DFT results

Q: What does GGA-PBEsol give for AlGa3O6 [Cm, #8] ((001) in-plane biaxial strain of -1.6%)?
A: The volume per atom is 10 A^3/atom.

Task: estimate the PBE+D4 result for CdMgS2 [P3m1, #156].
Answer: calculated energy band gap 2.0 eV

Q: What does PET-MAD-S 1.6 (machine-learned potential) give for MoWN2 [P63/mmc, #194]?
A: The volume per atom is 10 A^3/atom.

Q: What does GGA-PBE give for wurtzite magnesium telluride ((0001) in-plane biaxial strain of +0.5%)?
A: The (0001) out-of-plane strain is -0.415 %.

Task: estimate the HSE result for a sheet of GeSb2SeTe3 (-0.5% uniaxial strain along a shortest lattice vector) (remark: doubtful: the k-points may have missed a band edge, or a crossing of bands).
Answer: calculated energy band gap 0.5 eV

Task: estimate the GGA-PBE result for Mn4SSeTe2 [R3m, #160].
Answer: max. atomic spin moment ms 4.385 μB

Q: What does GGA-PBEsol give for ScAlN2 [Pna21]?
A: The enthalpy of formation is -1.6 eV/atom.

Task: estimate the PET-OMat-S (machine-learned potential) result for Ni2Mo [P63/mmc].
Answer: volume per atom 12 A^3/atom

Q: What does PBE+U give for Sn3CrCsO8 [Cm, #8]?
A: The max. atomic spin moment ms is 2.970 μB.

Task: estimate the GGA-PBEsol result for In3GaP2As2 [Cm].
Answer: volume per atom 25 A^3/atom

Q: What does DFT-LDA give for Ni8CoFe3 [P2/m, #10] ((010) in-plane biaxial strain of -1.5%)?
A: The density of states within about 0.4 eV of the Fermi energy is 0.896 states/eV per atom, the spin polarization around the Fermi energy is -46.08 %, the max. atomic spin moment ms is 2.672 μB, the E_strained − E_unstrained is 4.765 meV/atom and the average of the two in-plane principal stresses (tension taken as positive) is -5.206 GPa.

Q: What does SCAN give for Ga3InN4 [Pm, #6] (under uniaxial strain of +2% in the [010] direction)?
A: The volume per atom is 12 A^3/atom.

Q: What does MACE-MPA-0 (machine-learned potential) give for MoSnN2Br2 [P-6m2, #187]?
A: The volume per atom is 22 A^3/atom.

Experimentally, PdSi (Pnma) has a = 5.65, b = 3.4, c = 6.15 Å (powder, X-ray diffraction, on the paper's own axes). Experimentally, unstrained PdSi (MnP type, Pnma) has a density of 7.693 g/cm³ (X-ray density).
Q: What does GGA-PBEsol give for MnP-type PdSi [Pnma] (+2.4% biaxial strain in the (010) plane)?
A: The length of lattice vector a is 5.685 Å, the b is 3.321 Å, the unit-cell parameter c is 6.230 Å, the mass density is 7.596 g/cm3, the average nearest-neighbour interatomic distance is 2.455 Å and the minimum first-shell coordination distance d_min of Pd is 2.455 Å.

Q: What does PW91 give for α-caesium chloride ((111) in-plane biaxial strain of +0.5%)?
A: The E_strained − E_unstrained is -0.065 meV/atom and the average of the two in-plane principal stresses (tension taken as positive) is 0.111 GPa.

Experiment gives TiO2 (tetragonal 4/mmm) a density of 4.25 g/cm³ (single crystal).
Task: estimate the GGA-PBEsol result for TiO2 [Pnma].
Answer: length of lattice vector a 5.922 Å, b 3.724 Å, unit-cell parameter c 9.013 Å, mass density 2.668 g/cm3, average nearest-neighbour interatomic distance 1.826 Å and minimum first-shell coordination distance d_min of Ti 1.772 Å